rock-salt EuS | rev-vdW-DF2 | elastic stiffness c33 155 GPa | elastic stiffness c44 28.7 GPa | elastic stiffness c66 28.7 GPa [expt.: C44 = 27.3 GPa (NaCl type, single crystal)]
As1 S4 Tl3 (space group Pnma) | B3LYP (remark: it relaxed far from the starting structure) | calculated bandgap 3.34 eV [expt.: band gap = 1.8 eV]
Gd1 Pt1 (space group Pnma) | PBEsol | net spin moment 3.57 μB per atom [expt.: net moment = 3.35 μB/atom (at 4.2 K, from the spontaneous magnetisation)]
C40 TaSi2 (space group P6422) | r2SCAN+rVV10 | unit-cell edge length a 4.770 Å | c-axis lattice parameter 6.548 Å [expt.: a = 4.782, c = 6.565 Å (CrSi2 type)]